At the r²SCAN+rVV10 level, monoclinic CsSnCl₃ shows a calculated VBM–CBM gap of 3.17 eV. When it is measured, the optical gap is 3.33 eV (at room temperature, by UV-visible absorption spectroscopy, on a powder).